Computed values

formula & symmetry & case & method & remark & ω_max(Γ) [cm^-1] & experimental value \\
\hline
rock-salt yttrium(III) nitride & - & - & PET-OMat-S (machine-learned potential) & without LO-TO splitting & 168 & - \\
BaMgGe & F-43m, no. 216 & - & GGA-PBEsol & without LO-TO splitting & 177 & - \\
2H-gallium(III) antimonide & - & uniaxially strained by +2.4% along [11-20] & r²SCAN & without LO-TO splitting & 224 & unstrained GaSb (zinc blende, F-43m): highest zone-centre phonon 225.6 cm⁻¹ (Raman scattering) \\
Fe5Co3Pt2 & P4/mmm, no. 123 & - & MACE-MPA-0 (machine-learned potential) & without LO-TO splitting & 256 & - \\
TiW & P21/m, no. 11 & +1.5% (001) biaxial strain & rev-vdW-DF2 & without LO-TO splitting & 259 & - \\
titanium orthosilicate & Cmmm, no. 65 & - & GGA-PBEsol & without LO-TO splitting & 851 & - \\
rock-salt scandium monoarsenide & - & - & PET-OMat-S (machine-learned potential) & without LO-TO splitting & 218 & - \\
elemental selenium & P3121, no. 152 & +2.4% (0001) biaxial strain & PBE+D3(BJ) & without LO-TO splitting & 208 & unstrained Se (trigonal selenium, P3121): highest zone-centre phonon 237 cm⁻¹ (single crystal, A1, Raman) \\
Ru4Pt & I4/mmm, no. 139 & - & PET-OMat-S (machine-learned potential) & without LO-TO splitting & 234 & - \\
rock-salt InN & Fm-3m & -1.5% biaxial strain in the (001) plane & GGA-PBEsol & without LO-TO splitting & 329 & InN (F-43m): highest zone-centre phonon 457 cm⁻¹ (film, Raman scattering) \\
wurtzite AlP & P63mc & - & PET-OMAD-S (machine-learned potential) & without LO-TO splitting & 432 & - \\
WVS4 & - & ultrathin sheet, biaxial strain ε_∥ = +0.8% & GGA-PBEsol & without LO-TO splitting & 422 & - \\